Calculated properties

Ba2P3Pt [#14]
functional: DFT-HSE06
calculated band gap: 0.0 eV

CrMoO4 [#15]
functional: DFT-HSE06
calculated band gap: 2.0 eV

CsH3O6Se2 [#1]
functional: DFT-HSE06
calculated band gap: 5.7 eV
measured: CsH3O6Se2 (P-1): optical gap = 4.77 eV (single crystal, 293 K, optical absorption edge)

GaInO5Zn2 [#194]
functional: DFT-HSE06
calculated band gap: 3.1 eV
measured: band gap = 3.16 eV (powder, diffuse reflectance)

CaNiSn [#62]
functional: DFT-HSE06
calculated band gap: 0.0 eV

YScS [Pmmn]
functional: DFT-HSE06
calculated band gap: 0.0 eV

Ga2GeO4 [#40]
functional: DFT-HSE06
calculated band gap: 4.7 eV

ordered Sr0.5Ca0.5CuF4 [#82]
functional: DFT-HSE06
calculated band gap: 5.1 eV

As2BaCuNi [#119]
functional: DFT-r2SCAN
calculated band gap: 0.0 eV

CrVO4-type O4PTi
functional: GW (G₀W₀@r2SCAN)
calculated band gap: 2.6 eV

Cl4NbOTl [#61]
functional: r2SCAN+rVV10
calculated band gap: 2.3 eV

Fe2I8Zr [#12]
functional: DFT-HSE06
calculated band gap: 2.3 eV

P2S8Yb3 [#164]
functional: r2SCAN+rVV10
calculated band gap: 0.0 eV

AgCsH3Na [#11]
functional: DFT-HSE06
calculated band gap: 2.9 eV

BiNa5O14P4 [#2]
functional: DFT-HSE06
calculated band gap: 6.0 eV

Cr9In7S24 [#8]
functional: DFT-HSE06
calculated band gap: 1.5 eV

Ge13Ir4Yb3 [#223]
functional: DFT-r2SCAN
calculated band gap: 0.0 eV

stibiocolumbite (NbO4Sb)
functional: DFT-HSE06
calculated band gap: 3.7 eV
measured: band gap = 3.1 eV (powder)

CInTa2 [#194]
functional: DFT-r2SCAN
calculated band gap: 0.0 eV

Ba5Hg2Sb4O2 [C2/m]
functional: DFT-HSE06
calculated band gap: 0.1 eV

Ag3Bi3GeS8 [#166]
functional: DFT-HSE06
calculated band gap: 0.9 eV

CeTiAsO2 [Cmcm]
functional: DFT-r2SCAN
calculated band gap: 0.0 eV

AlCs2Li3O4 [#72]
functional: DFT-HSE06
calculated band gap: 5.7 eV

C20H32CdN4O6S2 [#2]
functional: DFT-HSE06
calculated band gap: 4.0 eV

CoFeAlO4 [P41]
functional: DFT-HSE06
calculated band gap: 2.5 eV

AgBr12Mn5 [#12]
functional: r2SCAN+U+rVV10
calculated band gap: 0.2 eV

β-GaLiO2
functional: DFT-HSE06
calculated band gap: 5.1 eV
measured: optical gap = 5.6 eV (at an unstated temperature, on a sample made by ion exchange)

C11H16BrN [#4]
functional: DFT-HSE06
calculated band gap: 5.0 eV

Al2InY2 [#127]
functional: DFT-r2SCAN
calculated band gap: 0.0 eV

NiS4Se3Y8 [#166]
functional: DFT-HSE06
calculated band gap: 0.0 eV

O5Pr2Ti [#62]
functional: DFT-HSE06
remark: 4f levels left out
calculated band gap: 5.2 eV

Br6Ca3Cl2Pb [#12]
functional: DFT-HSE06
calculated band gap: 4.6 eV